First-principles data

Cs4Mg2SnSi [Amm2, no. 38] | r2SCAN | formation energy per atom: -0.13 eV/atom
Pd4Cu2InGa [I4/mmm] | rev-vdW-DF2 | formation energy per atom: -0.41 eV/atom
In2PbCl2Br2 [C2/m, no. 12] | DD-r2SCANH | calculated smallest direct gap: 2.992 eV
Ta6AgAu [Pm-3, no. 200] | r2SCAN | calculated energy band gap: 0.00 eV
BaSrSc4O8 [P-31m, no. 162] | HSE06 | calculated energy band gap: 5.62 eV
HfTi3O8 [P422, no. 89] | HSE06 | volume: 9.8 Å^3/atom
C12H12Br4CuN2 [P-1, no. 2], (100) biaxial strain, ε = +1.6% | rVV10 | volume: 12.4 Å^3/atom; vs expt.: unstrained C12H12Br4CuN2 (P-1): volume 12.62 Å³/atom (120 K, diffraction)
CoI3 [C2/m], -0.8% uniaxial strain along [010] | r2SCAN+rVV10 | calculated energy band gap: 0.87 eV
Nb4W2CoCu [R-3m, no. 166] | r2SCAN | elastic constant C13: 146.7 GPa | elastic constant C33: 318.4 GPa | elastic constant C44: 67.15 GPa | largest local magnetic moment (spin contribution): 1.626 μB | Poisson's ratio νH in the Hill approximation: 0.343 | longitudinal sound velocity vl (polycrystalline): 5.184 km s⁻¹
Sn2Zn3Te2O3 [P1, no. 1] | HSE06 | calculated energy band gap: 1.13 eV
Fe3Co4Si [I4/mmm, no. 139] | r2SCAN | bulk modulus: 209 GPa
LaNiAs2 [P4/nmm, no. 129] | r2SCAN+SOC | D(E) averaged from about 0.2 eV below to about 0.2 eV above EF: 0.724 states/eV per atom